Simulation summary

Compound  Space group  Case  Theory  Remark  Result  measured
cubic SnPtCuIn  F-43m  -  GGA-PBEsol  -  near-Fermi-level density of states (DOS, window half-width ≈ 0.2 eV) 0.494 states/eV per atom; average electron speed at the Fermi level 7.475 10⁵ m/s  -
tetragonal TaLi2PO6  P4/m  -  PET-OMat-S (machine-learned potential)  -  C44 102.8 GPa  -
PtCuGa2  P4/mmm  -  GGA-PBE  -  lowest ω_opt(Γ) (< 0 if imaginary) 63.27 cm^-1  -
monoclinic Sn3Cu2Au  Cm  +1.5% equibiaxial strain in (001), other strain components zero  MACE-MPA-0 (machine-learned potential)  -  total energy per atom referenced to zero strain 4.243 meV atom⁻¹; direction-averaged in-plane stress σip (positive for tension) 2.063 GPa  -
cubic TiScO3  Pm-3m  4 GPa  MACE-MPA-0 (machine-learned potential)  -  lowest ω_opt(Γ) (< 0 if imaginary) -282.1 cm^-1  -
orthorhombic PdPtSi2  Pmn21  uniaxial [010] strain of -1.5%  GGA-PBE  -  near-Fermi-level density of states (DOS, window half-width ≈ 0.2 eV) 0.238 states/eV per atom  -
trigonal Cd2PbTe3  P3m1  -  HSE06  -  calculated energy gap 1.64 eV  -
trigonal AlGa5N6  P31m  ε_biax = +1.5% in the (0001) plane  GGA-PBE  without LO-TO splitting  highest phonon wavenumber at q = 0 (without LO–TO splitting) 659 cm^-1  -
Ga3Te2Se  -  isolated sheet, ε_biax = +1.5% in plane  LDA  -  total energy per atom referenced to zero strain 3.342 meV atom⁻¹; avg. in-plane σ2D (tension > 0) 0.920 N/m  -
CuZnO2  P3m1  -  SevenNet-0 (machine-learned potential)  without LO-TO splitting  highest phonon wavenumber at q = 0 (without LO–TO splitting) 445 cm^-1  -
WC-type MoP  -  uniaxial [0001] strain of -1.6%  LDA  -  near-Fermi-level density of states (DOS, window half-width ≈ 0.2 eV) 0.397 states/eV per atom; average electron speed at the Fermi level 6.163 10⁵ m/s; total energy per atom referenced to zero strain 4.908 meV atom⁻¹; tension-positive uniaxial stress -6.897 GPa  -
rhombohedral ordered In0.5Ga0.5As  R3m  -4.5% equibiaxial strain in (0001), other strain components zero  GGA-PBE  -  mean NN distance 2.489 Å; shortest Ga–X distance (X in the first shell) 2.436 Å; longest Ga–X distance (X = first-shell neighbor) 2.464 Å  -
hexagonal ordered Ba0.5Sr0.5Cd5  P6/mmm  -  GGA-PBEsol  -  near-Fermi-level density of states (DOS, window half-width ≈ 0.4 eV) 0.411 states/eV per atom  -
monoclinic MoFePb2O6  C2/m  -  PBE+U  -  average volume per atom 13.0 Å³/atom  -
GeBiSbTe4  -  sheet  GGA-PBEsol  -  a-axis length 4.226 Å; mean NN distance 2.971 Å; out-of-plane distance between the outermost atoms 11.04 Å  -
rhombohedral Rb2TeCl3I3  R3m  fixed Cs2TeCl3I3 cell  GGA-PBEsol  doubtful  hole conductivity effective mass (directional harmonic mean) 1.683 m_e  -
BCT-ZnO  -  -  vdW-DF  -  formation energy from the elements -1.67 eV atom⁻¹  ZnO (wurtzite, P63mc): formation enthalpy = -83.2 kcal/mol
orthorhombic MoTiW2Se8  Pmm2  ε_biax = -1% in the (010) plane  GFN1-xTB (tight binding)  doubtful: the cell isn't fully relaxed  near-Fermi-level density of states (DOS, window half-width ≈ 0.4 eV) 0.399 states/eV per atom; total energy per atom referenced to zero strain 5.304 meV atom⁻¹; direction-averaged in-plane stress σip (positive for tension) -2.055 GPa  -
double perovskite LiSr2ReO6  Fm-3m  -  r²SCAN  -  average volume per atom 12.1 Å³/atom  -
orthorhombic BiGaNi2  Pmn21  ε_biax = -0.8% in the (001) plane  GGA-PBE  -  average volume per atom 16.2 Å³/atom  -
Sb2S3  R-3m  -  PBEsol0  -  calculated direct gap Eg,dir 1.112 eV  Sb2S3 (Pnma): smallest direct gap = 1.72 eV (single crystal, direct, optical absorption)
GaAl2PAs2  I-4m2  -  GGA-PBE  -  C13 50.48 GPa; C33 107.7 GPa; C44 54.22 GPa; ν_VRH 0.248; HV (empirical estimate) 6.434 GPa; aggregate compressional wave velocity VP 5.845 km/s  -
calcite CaCO3  R-3c  6 GPa  r²SCAN  -  average volume per atom 11.5 Å³/atom  CaCO3 (R-3c) at ambient pressure: volume = 12.26 Å³/atom (diffraction)
cubic ordered Sn0.375Ge0.625  P-43m  -  r²SCAN  -  formation energy from the elements 0.04 eV atom⁻¹  -